Computed values

Ir₂Si [P6₃/mmc]
functional: DFT-LDA
volume: 13.3 Å³ per atom

L1₁-ordered CuPt
functional: MACE-MPA-0 (machine-learned potential)
volume: 14.0 Å³ per atom

In4GaP3Sb2 [R3m]
functional: PET-OMat-S (machine-learned potential)
volume: 29.2 Å³ per atom

PF4I [P4/nmm]
functional: DFT-LDA
volume: 18.5 Å³ per atom

Ti3Hf2C2N3 [R3m], -2.4% biaxial strain in the (0001) plane
functional: r2SCAN meta-GGA
volume: 10.3 Å³ per atom

Ag3AsS3 [R3c]
functional: PET-MAD-S 1.6 (machine-learned potential)
volume: 21.8 Å³ per atom
experimental value: volume = 20.83 Å³/atom (35 K, diffraction)

antifluorite magnesium germanide [Fm-3m]
functional: DFT-LDA
volume: 20.7 Å³ per atom

SnSiO₄ [C222₁], ε_biax = -1% in the (001) plane
functional: DFT (PBEsol)
volume: 15.9 Å³ per atom